First-principles data

PET-MAD-S 1.6+D3(BJ) (machine-learned potential) gives Al2PAs (space group R3m) (uniaxial [0001] strain of -1.5%) a mean atomic volume of 21 Å3/atom.
HSE06@PBE gives GeSi5 (space group Imm2) ([100]–[001] shear strain: +2.4%) a calculated energy gap of 1.0 eV.
rev-vdW-DF2 gives orthorhombic germanium(II) sulfide (uniaxial [001] strain of +2%) an energy difference ΔE with respect to the unstrained lattice of 0.460 meV atom⁻¹ and a σ (uniaxial, tension positive) of 0.436 GPa.
DFT-r2SCAN gives Ni3CoSi8 (space group Cmmm) (remark: doubtful: it includes the strain energy of another functional's geometry) a formation energy from the elements of -0.4 eV atom⁻¹.
PW91 gives InAu2 (space group P6_3/mmc) (remark: without LO-TO splitting) a highest-frequency Γ mode without LO–TO splitting of 149 cm-1.
SevenNet-l3i5 (machine-learned potential) predicts that SnGe5N8 (space group R-3m) has a formation energy from the elements of 0.1 eV atom⁻¹.
PET-OMAD-S (machine-learned potential) predicts that 2H-copper indium oxide (space group P6_3/mmc) (uniaxial ε_[0001] = +3%, ε_⊥ = 0) (remark: without LO-TO splitting) has a highest-frequency Γ mode without LO–TO splitting of 641 cm-1. When unstrained CuInO2 (3-layer polytype, R-3m) is measured, the highest zone-centre phonon is 678 cm⁻¹ (powder, Raman).
DFT-r2SCAN predicts that Ge8Se3Te5 (space group Cm) has an a-axis lattice constant of 7.682 angstrom, a length of lattice vector b of 4.100 angstrom, a length of lattice vector c of 26.79 angstrom, a crystallographic density D_x of 5.736 g/cm3, a mean distance to the closest neighbouring atom of 2.719 angstrom and a lattice angle β of the conventional cell of 92.47 deg.
DFT-PBEsol gives Si2VMo2N5 (space group R3m) (uniaxial [0001] strain of +1.5%) a ⟨ε_⊥⟩ of -0.236 %.
DFT-r2SCAN predicts that ScB2N3 (space group P3m1) has an average ε_∞ of 6.867 and an orientationally averaged refractive index in the long-wavelength limit of 2.620.
rev-vdW-DF2 predicts that Ge3C2 (space group Imm2) (at 4 GPa) has a DOS within ~0.2 eV of E_F of 0.145 states/eV per atom.
AM05 predicts that PbAg2GeTe4 (space group Ama2) ((001)-plane biaxial strain: -1.6%) has a hole conductivity effective mass (directional harmonic mean) of 0.174 m_0, an energy difference ΔE with respect to the unstrained lattice of 2.032 meV atom⁻¹ and a half-trace of the in-plane stress tensor (compression negative) of -0.657 GPa.